Calculated properties

compound	symmetry	system	theory	remark	formation energy from the elements [eV per atom]	measured
Be2Cd2Se3Te	Pmm2, #25	-	r2SCAN+D3(BJ)	-	-0.7	-
Ga4In4AsP3Sb4	P3m1, #156	-	PBE	-	-0.2	-
HfCoNiSi2	I-4m2	-	LDA	doubtful: it includes the strain energy of another functional's geometry	-0.8	-
chalcopyrite CuGaSe2	-	-	PBEsol	-	-0.5	formation enthalpy -316.6 kJ/mol
ZrTaNb2N4	P3m1, #156	-	r2SCAN+D3(BJ)-ATM	doubtful: it includes the strain energy of another functional's geometry	-1.5	-
beta-Si3N4	P63/m, #176	-	PBE	doubtful: it includes the strain energy of another functional's geometry	-1.1	formation enthalpy -828 kJ/mol (powder, 298.15 K, fluorine combustion calorimetry)
Mg4Zn3HgSe2Te6	Cm	-	PBEsol+D3(BJ)	doubtful: it includes the strain energy of another functional's geometry	-0.5	-
ordered Ge0.5Si0.5O2	C2221, #20	-	PBE	doubtful: it includes the strain energy of another functional's geometry	-2.1	-
Ti2Ta2NbVSi12	C2	-	RPBE	doubtful: it includes the strain energy of another functional's geometry	-0.5	-
Y2HfB6	R-3m	-	rev-vdW-DF2	-	-0.7	-
InGaSe2	P-3m1	sheet, 1 layer	r2SCAN+D3(BJ)	-	-0.6	-
Ge7Si5	R3, #146	-	PBEsol	-	0.0	-
CSi3	P3m1, #156	-	MACE-MPA-0 (machine-learned potential)	-	0.2	-
hexagonal Pd2Ge	P-62m	-	PBE	-	-0.5	-
SrCaBr2Cl2	R3m, #160	-	rev-vdW-DF2	-	-2.5	-
Ga4Te2SeS	Cm, #8	-	LDA	doubtful: it includes the strain energy of another functional's geometry	-0.4	-
SnSi2CGe2	P3m1	-	SevenNet-0 (machine-learned potential)	-	0.4	-
YScNb2O8	P2, #3	-	MS2	doubtful: it includes the strain energy of another functional's geometry	-3.2	-
HfCl4	P2/c, #13	-	SevenNet-l3i5+D3(BJ) (machine-learned potential)	-	-2.0	formation enthalpy -239 kcal/mol
In4BP5	Cm, #8	-	PBE	-	-0.1	-
PbSn	Pmma, #51	-	PBEsol	-	0.2	-
ordered TiGe0.5Si1.5	C2, #5	-	SevenNet-l3i5 (machine-learned potential)	-	-0.5	-
LaRhGe3	I4mm	-	PET-OMat-S (machine-learned potential)	-	-0.8	-
HfTi3N4Cl4	Cmm2	-	LDA	doubtful: it includes the strain energy of another functional's geometry	-2.1	-